Computed values

NbTaYLaO8 (space group C2, monoclinic) by DFT-PBEsol → mean electron mass 2.21 m_e
delta3-molybdenum mononitride, In at the Mo position (site 1 of 2), site fraction 1/16 by DFT (LDA) → density of states within about 0.4 eV of the Fermi level 0.403 states/eV per atom
AlPO4 (aluminium phosphate) (space group I-4, tetragonal), Si at the Al position, 20% Si doping, -1.5% biaxial strain in the (001) plane by DFT-PBEsol → lattice constant a 4.961 Å, lattice constant c 7.433 Å, mean distance from the doped site to its 4 nearest neighbours 1.637 Å, change in volume per atom -0.335 %
AlB2-type titanium diboride, neutral O interstitial, B-rich case, periodic cell with 24 atoms by MACE-MPA-0 (machine-learned potential) → defect formation energy 1.8 eV
MnNi2Pd3Ge3 (space group Amm2) by SevenNet-0 (machine-learned potential) → energy of formation -0.3 eV/atom
Zn2Mg3O5 (space group Immm, orthorhombic) by DFT (LDA) → volume 9 Å³/atom
LiLaBi2 (space group P4/nmm) by PET-OMat-S (machine-learned potential) → volume 29 Å³/atom
C (carbon) (space group R-3m, rhombohedral), 2D slab, N = 3 layers by DFT (r2SCAN) → work function 4.3 eV; vs lab value: C (P63/mmc): work function = 4.8 eV (film, 7 layers, Kelvin probe force microscopy in ultra-high vacuum)
hexagonal close-packed ruthenium metal, (0001) slab, t_film = 12.7 Å by WC → work function 5.3 eV; vs lab value: work function = 5.52 eV (single crystal, (0001) face, photoemission)
Mo3WN4 (space group Cm, monoclinic), Sn at the W position (site 1 of 2), site fraction 1/4 by PW91 (remark: doubtful: it includes the strain energy of another functional's geometry) → substitution energy 4.1 eV
CoReB, (100) surface slab, ≈8 Å thick, Co → Au substitution at the outermost Co sites by PW91 → density of states within about 0.2 eV of the Fermi level 0.649 states/eV per atom
Sn2Zn3CdO8 (space group Imm2, orthorhombic), neutral native Sn interstitial, cell size N_atoms = 28 by DFT-PBEsol → largest shift of a host atom 1.728 Å
AlSc4N5 (space group R-3m, rhombohedral), O at the N position (site 3 of 3), site fraction 1/20 by DFT-PBEsol → lattice constant a 3.104 Å, lattice constant c 37.89 Å, mean distance from the doped site to its 6 nearest neighbours 2.241 Å, change in volume per atom -0.357 %
Sc2In2AlN5 (space group C2/m) by DFT-PBE (remark: doubtful) → hole mass (harmonic mean over directions) 0.732 m_e
beta-silicon nitride (space group P6_3/m, hexagonal) by AM05 (remark: doubtful: it includes the strain energy of another functional's geometry) → energy of formation -1.3 eV/atom; vs lab value: formation enthalpy = -828 kJ/mol (powder, 298.15 K, fluorine combustion calorimetry)
cubic BaF2 (space group Fm-3m), (111) surface, 10.9 Å film by hybrid DFT (HSE06) → ionization energy 8.8 eV